First-principles data

When Cu12Sb4S13 (I-43m) is measured, the volume is 19.00 Å³/atom (295 K, diffraction). We ran r2SCAN+D3 on Cu12Sb4S13 in I-43m and found that its average volume per atom is 18.4 Å³ per atom.
In the lab, BaO5Si2 (Pnma) shows a volume of 15.05 Å³/atom (diffraction). When low-BaO$_5$Si$_2$ is calculated with revPBE+D3, the average volume per atom is 15.1 Å³ per atom.
In the lab, B4O7Pb (Pmn21) shows a volume of 8.58 Å³/atom (293 K, diffraction). When orthorhombic B$_4$O$_7$Pb in Pmn2$_1$, #31 is calculated with r²SCAN, the average volume per atom is 8.6 Å³ per atom.
When marcasite-type P$_2$Ru is calculated with PBE0, the formation energy from the elements is -0.85 eV atom⁻¹.
As measured, B2Nd3Ni13 (phase not stated) has a saturation moment per atom of 0.381 μB (4.2 K, at 9 T). We ran GGA-PBEsol on hexagonal B$_2$Nd$_3$Ni$_{13}$ in P6/mmm, #191 (remark: in its own antiferromagnetic order; 4f moments left out) and found that its magnetization M is 0.00 μB/atom.
In the lab, EuTe (phase not stated) shows a zone-centre LO phonon of 145 cm⁻¹ (1.8 K, resonant Raman scattering). We ran GGA-PBEsol on rock-salt EuTe in Fm$\bar{3}$m, #225 (remark: the same as its TO mode, since it is a metal in this method) and found that its ω$_{LO}$(Γ) is 123 cm^-1.
Experiment gives Cl2Ni (R-3m) an ordered moment of 2.11 μB (CdCl2 type, for Ni). When CdCl2-type Cl$_2$Ni is calculated with r2SCAN+U+rVV10, the spin moment at the Ni site is 1.67 μ_B.
Experimentally, Ag3CuS2 (I41/amd) has a volume of 18.41 Å³/atom (diffraction). When jalpaite (Ag$_3$CuS$_2$) is calculated with r2SCANh, the average volume per atom is 18.5 Å³ per atom.
When half-Heusler HfPdSn in F-43m is calculated with HSE, the computed minimum direct energy gap is 1.76 eV.
In the lab, NiWO4 (P2/c) shows a highest zone-centre phonon of 891 cm⁻¹ (wolframite, monoclinic, powder, Raman). When NiWO4 in P2/c is calculated with r2SCANh (remark: without LO-TO splitting), the highest-frequency Γ mode without LO–TO splitting is 906 cm^-1.
We ran revPBE on NbCo3 in P63mc and found that its a-axis length is 4.738 Å and its c-axis length is 15.573 Å.
In the lab, Na3Sb (P63/mmc) shows a = 5.366, c = 9.515 Å (hexagonal). We ran BLYP on hexagonal Na3Sb in P63/mmc and found that its a-axis length is 5.417 Å and its c-axis length is 9.637 Å.
We ran PBE0 on triclinic B$_4$K$_2$O$_7$ in P$\bar{1}$, #2 and found that its a-axis length is 6.508 Å, its b lattice parameter is 9.697 Å, its c-axis length is 10.436 Å, its unit cell angle ∠(b, c) is 89.15 degrees, its interaxial angle β is 77.39 degrees and its interaxial angle gamma is 78.95 degrees.
In experiments on Rh2MnSn (Fm-3m), the volume is 15.20 Å³/atom (diffraction). When Heusler Rh2MnSn in Fm-3m is calculated with BLYP, the average volume per atom is 16.3 Å³ per atom.
Experiment gives KCl (Fm-3m) a C44 of 6.2 GPa (rock-salt, single crystal, 293 K). We ran MS2 on rock-salt KCl in Fm-3m and found that its stiffness matrix element C33 is 44.5 GPa, its stiffness matrix element C44 is 6.7 GPa and its stiffness matrix element C66 is 6.7 GPa.
When monoclinic BiO$_{12}$P$_3$Pb$_3$ in Cc, #9 is calculated with B3LYP, the computed minimum direct energy gap is 5.43 eV.